{"formula": "ScGaO3", "sg": "C2/m", "xc": "PBE", "shortest distance from Ga to its first shell of neighbours [Å]": 1.858, "longest distance from Ga to its first shell of neighbours [Å]": 1.887}
{"formula": "indium monotelluride-I", "case": "[110] axis strained uniaxially by -1.5%", "xc": "PBE", "lattice constant a [Å]": 8.545, "lattice constant c [Å]": 7.216, "density [g/cm³]": 6.112, "mean distance to the nearest neighbour [Å]": 3.036, "shortest distance from Te to its first shell of neighbours [Å]": 2.849, "longest distance from Te to its first shell of neighbours [Å]": 2.854, "measured": "unstrained InTe (B37, I4/mcm): a = 8.444, c = 7.136 Å; unstrained InTe (I4/mcm): density = 6.29 g/cm³ (298 K)"}
{"formula": "HfTi2SiO8", "sg": "Pm", "case": "-1.5% uniaxial strain along [010]", "xc": "LDA", "calculated smallest direct gap [eV]": 1.677}
{"formula": "InCuSn2", "sg": "#187", "xc": "PBEsol", "density of states within about 0.2 eV of the Fermi level [states/eV per atom]": 0.454}
{"formula": "HfTiO4 (hafnium titanate)", "sg": "#119", "xc": "PBE", "calculated band gap [eV]": 2.3, "measured": "HfTiO4 (orthorhombic, Pbcn): optical gap = 3.42 eV (film, annealed, indirect allowed transition, XPS Hf:Ti 0.38:0.62, optical absorption)"}
{"formula": "Cu4Zn4AsP3", "sg": "P-43m", "case": "+3% biaxial strain in the (001) plane", "xc": "LDA", "remark": "doubtful", "energy relative to the unstrained cell [meV/atom]": 6.710}
{"formula": "HfSnSe2Te2", "case": "2D sheet, +4% in-plane uniaxial strain perpendicular to the shortest lattice vector, other dimensions fixed", "xc": "PBE", "mean distance to the nearest neighbour [Å]": 2.737, "height between the outermost atoms [Å]": 3.491, "shortest distance from Se to its first shell of neighbours [Å]": 2.579, "longest distance from Se to its first shell of neighbours [Å]": 3.528}
{"formula": "Ga3Al2PAs4", "sg": "#160", "case": "[0001] axis strained uniaxially by -1%", "xc": "PBE", "mean transverse strain [%]": 0.189}
{"formula": "Hf2TiS6", "case": "2D sheet, ε_biax = +0.75% in plane", "xc": "PBEsol", "energy relative to the unstrained cell [meV/atom]": 0.973, "mean in-plane stress, positive in tension [N/m]": 0.722}
{"formula": "BAlN2", "sg": "P-4m2", "xc": "PBEsol", "volume [Å³ per atom]": 8}
{"formula": "SiC", "sg": "Cm", "case": "+1.6% uniaxial strain along [010], other dimensions held", "xc": "Tersoff (force field)", "remark": "doubtful: it relaxed to a cell whose proportions differ from the given one's by over 8%", "energy relative to the unstrained cell [meV/atom]": 2.664, "uniaxial stress, positive in tension [GPa]": 4.695}
{"formula": "AsAl2BN4", "sg": "#6", "case": "biaxially strained by +1.5% in the (001) plane", "xc": "PET-OMat-S (machine-learned potential)", "energy relative to the unstrained cell [meV/atom]": 5.200, "mean in-plane stress, positive in tension [GPa]": 5.640}
{"formula": "Cd2ZnSe2Te", "sg": "Immm", "xc": "PBEsol", "formation energy [eV per atom]": -0.3}
{"formula": "BaSr2Ru3O9", "sg": "#65", "case": "-4.5% (100) biaxial strain, out-of-plane dimension fixed", "xc": "SevenNet-l3i5 (machine-learned potential)", "energy relative to the unstrained cell [meV/atom]": 63.92, "mean in-plane stress, positive in tension [GPa]": -19.01}
{"formula": "GaAl2As3", "sg": "#119", "case": "biaxially strained by -2% in the (001) plane", "xc": "MACE-MPA-0 (machine-learned potential)", "energy relative to the unstrained cell [meV/atom]": 5.573, "mean in-plane stress, positive in tension [GPa]": -1.906}
{"formula": "K8SeO3", "sg": "#221", "xc": "PBE", "density [g/cm³]": 2.279, "mean distance to the nearest neighbour [Å]": 2.930, "lattice constant a [Å]": 6.843, "mean distance from the O site to its 8 nearest neighbours [Å]": 2.912}
{"formula": "BaPbTiSnO6", "sg": "#131", "case": "[001] axis strained uniaxially by -2.4%", "xc": "RPBE", "mean electron effective mass [electron masses]": 0.73}
{"formula": "Pb2HfTiO6", "sg": "#99", "xc": "MACE-MPA-0 (machine-learned potential)", "lowest optical phonon at the zone centre (negative if imaginary) [cm⁻¹]": -92.91}
{"formula": "Cs3AgO", "sg": "#194", "case": "biaxially strained by -1% in the (10-10) plane", "xc": "PBEsol", "lowest optical phonon at the zone centre (negative if imaginary) [cm⁻¹]": 21.35, "mean electronic relative permittivity": 5.536, "long-wavelength refractive index (mean over directions)": 2.353}
{"formula": "Mn2P2O7 (manganese pyrophosphate)", "sg": "#14", "xc": "PBEsol", "remark": "not the ground state", "net magnetic moment [μB per atom]": 0.9}
{"formula": "wurtzite InP", "sg": "P63mc", "xc": "GFN1-xTB (tight binding)", "bulk modulus [GPa]": 68, "measured": "InP (F-43m): bulk modulus = 71 GPa (from measured elastic constants)"}
{"formula": "FeO (iron(II) oxide)", "sg": "#216", "case": "lattice parameters set to FeN values", "xc": "PBE", "remark": "doubtful", "spin polarisation near the Fermi level [%]": -45.51}
{"formula": "HfSSe", "case": "2D sheet, +0.8% uniaxial strain along the shortest lattice vector", "xc": "HSE06@PBE", "electron affinity [eV]": 4.6}
{"formula": "TiSiO4 (titanium orthosilicate)", "sg": "#5", "case": "biaxially strained by +0.5% in the (001) plane", "xc": "rigid-ion Morse (force field)", "energy relative to the unstrained cell [meV/atom]": 0.610, "mean in-plane stress, positive in tension [GPa]": 0.978}